Within DFT (PBEsol), calcite (CaCO3) (under 10 GPa) (remark: without LO-TO splitting) is found to have a top optical phonon of 1486 cm-1. Experimentally, CaCO3 (calcite, R-3c) has a highest zone-centre phonon of 1440 cm⁻¹ (powder, film, micro-Raman).
B2 LuHg was studied in DFT (PBEsol), where its volume equals 23.2 Å³/atom. Experiment gives it a volume of 23.46 Å³/atom (diffraction).
Within GW (G₀W₀@PBE), rock-salt CaSe (space group Fm-3m, cubic) (biaxially strained by +2.4% in the (001) plane, cell otherwise fixed) is found to have a calculated band gap of 3.71 eV. Measurements on unstrained CaSe (NaCl structure, Fm-3m) find a band gap of 3.85 eV (2 K, indirect, X-Gamma).
VAs (space group P6_3/mmc, hexagonal) was studied in DFT (PBE), where its volume equals 15.3 Å³/atom.